compound & space group & theory & cell volume per atom [Å^3/atom] & experiment \\
\hline
chalcopyrite CuInSe$_2$ & I-42d, No. 122 & HSEsol & 23.9 & volume = 24.29 Å³/atom (diffraction) \\
HfMn$_7$Na$_{32}$O$_{32}$ & P1, No. 1 & r²SCAN+U & 13.5 & - \\